CdHg2ZnTe4 in P-4m2 was studied in HSE06, where its theoretical widest gap in the density of states around EF equals 0.771 eV and its theoretical occupied-unoccupied gap equals 0.771 eV. Within HSE12s+SOC, a lead-on-tin substitution (PbSn) in ordered chalcopyrite zinc tin phosphide (1 in 10) is found to have a theoretical widest gap in the density of states around EF of 1.581 eV and a theoretical occupied-unoccupied gap of 1.581 eV. As measured, undoped ZnSnP2 (chalcopyrite, I-42d) has a band gap of 1.6 eV. Within r2SCAN, Ba3Ga3Si2TaO14 in P321 is found to have a theoretical widest gap in the density of states around EF of 4.512 eV and a theoretical occupied-unoccupied gap of 4.512 eV. A rhodium-on-silicon substitution (RhSi) in β-silicon nitride (1 in 18) was studied in mBJ, where its theoretical widest gap in the density of states around EF equals 2.391 eV and its theoretical occupied-unoccupied gap equals 1.063 eV. In the lab, undoped Si3N4 (amorphous) shows a band gap of 5.0 eV (approximate value). A neutral copper interstitial (Cu(i)) in CuI2O6 in P21/m (36-atom cell) was studied in r2SCAN+D3(BJ), where its theoretical widest gap in the density of states around EF equals 0.966 eV and its theoretical occupied-unoccupied gap equals 0.000 eV. Within HSE06+D3(BJ), a tellurium-on-iodine substitution (TeI) (site 2 of 8) in 8H-cadmium iodide in P3m1 (1 in 24) is found to have a theoretical widest gap in the density of states around EF of 1.710 eV, a theoretical occupied-unoccupied gap of 0.846 eV, a total magnetic moment per cell of 1 μ_B and a maximum local spin moment of 0.491 μ_B. As measured, undoped CdI2 (phase not stated) has a band gap of 3.1 eV (bulk). A neutral cesium monovacancy (VCs) in β-CsBiS2 (32-atom cell) was studied in HSE06, where its theoretical widest gap in the density of states around EF equals 1.584 eV, its theoretical occupied-unoccupied gap equals 0.369 eV, its total magnetic moment per cell equals 0.999 μ_B and its maximum local spin moment equals 0.124 μ_B. Measurements on undoped CsBiS2 (β, CsSbS2 type, P21/c) find a band gap of 1.43 eV. Within AK13, a silver-on-magnesium substitution (AgMg) (site 2 of 2) in Mg2ZnWO6 in R3 (1 in 8) is found to have a theoretical widest gap in the density of states around EF of 2.370 eV and a theoretical occupied-unoccupied gap of 0.000 eV. Within HSE06, ordered Sc0.75In0.25N in Pmmn is found to have a theoretical widest gap in the density of states around EF of 1.632 eV and a theoretical occupied-unoccupied gap of 1.632 eV. A neutral lead monovacancy (VPb) (next to 1 S, 2 Se and 3 Te) in Pb4SSeTe2 in P2/m (32-atom cell) was studied in MS1, where its theoretical widest gap in the density of states around EF equals 0.822 eV and its theoretical occupied-unoccupied gap equals 0.000 eV. Within HSE06, a tellurium-on-scandium substitution (TeSc) in Sc4C3 in I-43d (1 in 16) is found to have a theoretical widest gap in the density of states around EF of 1.143 eV and a theoretical occupied-unoccupied gap of 0.000 eV. A bismuth-on-tellurium substitution (BiTe) (site 2 of 2) in RbTe in P-62m (1 in 18) was studied in HSE06, where its theoretical widest gap in the density of states around EF equals 0.891 eV, its theoretical occupied-unoccupied gap equals 0.891 eV, its total magnetic moment per cell equals 1 μ_B and its maximum local spin moment equals 0.394 μ_B. YInSe3 in P3m1 was studied in HSE06+D3(BJ), where its theoretical widest gap in the density of states around EF equals 1.442 eV and its theoretical occupied-unoccupied gap equals 1.442 eV. Within HSE06, AgGaBr2I2 in P1 is found to have a theoretical widest gap in the density of states around EF of 3.692 eV and a theoretical occupied-unoccupied gap of 3.692 eV. Within HSE06, a lead-on-calcium substitution (PbCa) in orthorhombic calcium zirconate in Pnma (1 in 8) is found to have a theoretical widest gap in the density of states around EF of 4.645 eV and a theoretical occupied-unoccupied gap of 4.645 eV. Rb3WO3F3 in R3 was studied in M05-2X, where its theoretical widest gap in the density of states around EF equals 9.435 eV and its theoretical occupied-unoccupied gap equals 9.435 eV. CdZnGeSe4 in I-4 was studied in PBEsol, where its theoretical widest gap in the density of states around EF equals 0.801 eV and its theoretical occupied-unoccupied gap equals 0.801 eV. Within PBE0-1/3, a niobium-on-tantalum substitution (NbTa) in lanthanum tantalate (LaTaO4) in Cmc21 (1 in 4) is found to have a theoretical widest gap in the density of states around EF of 6.378 eV and a theoretical occupied-unoccupied gap of 6.378 eV. Ga5Al3P2As6 in Pm was studied in DD-RSH-CAM, where its theoretical widest gap in the density of states around EF equals 2.012 eV and its theoretical occupied-unoccupied gap equals 2.012 eV. Within r2SCAN+rVV10, Ca3Al2P4 in C2/c is found to have a theoretical widest gap in the density of states around EF of 1.526 eV and a theoretical occupied-unoccupied gap of 1.526 eV. Within r2SCAN, Co substituting for Cd in wurtzite CdTe in P63mc (1 in 18) is found to have a theoretical widest gap in the density of states around EF of 1.080 eV and a theoretical occupied-unoccupied gap of 1.080 eV. Measurements on CdTe (P63mc) find a band gap of 1.47 eV (film, UV-Vis absorption). Y2CN2O2 in P-3m1 was studied in PBEsol, where its theoretical widest gap in the density of states around EF equals 3.906 eV and its theoretical occupied-unoccupied gap equals 3.906 eV. InAsS4 in I-4 was studied in DD-RSH-CAM, where its theoretical widest gap in the density of states around EF equals 3.525 eV and its theoretical occupied-unoccupied gap equals 3.525 eV. Within RS-DDH, a neutral Ti vacancy (site 2 of 3) in Rb2Ti6O13 in C2/m (42-atom cell) (remark: doubtful) is found to have a theoretical widest gap in the density of states around EF of 2.010 eV.